Computed values

Compound	Symmetry	System	Method	Computed band gap [eV]	experiment
InS	-	two-dimensional (2D) nanosheet	HSE	2.61	-
2H-WSSe	P6_3mc	two-dimensional (2D) nanosheet, 2-layer-thick film	HSE	1.53	WSSe (P3m1): optical gap = 1.89 eV (film, 1 layer, 4 K, reflectance contrast and photoluminescence)
CsI	-	film, in (001) orientation,, ca. 8 Å thick, outermost cesium exchanged for rubidium	DFT-LDA	3.63	-
WMoTe4	Cm	sheet, 3 layers	r2SCAN+rVV10	1.06	-
ScAlO3	R3c	-	PBE0	7.53	-
In4GaPAs4	Imm2	-	GGA-PBE	0.00	-
ST12 Ge(001) slab	-	H-passivated thin film, t = 8.9 Å	GGA-PBE	1.31	-
In2SbBi(11-20) slab	R3m	9.5 Å thick film	HSE	0.82	-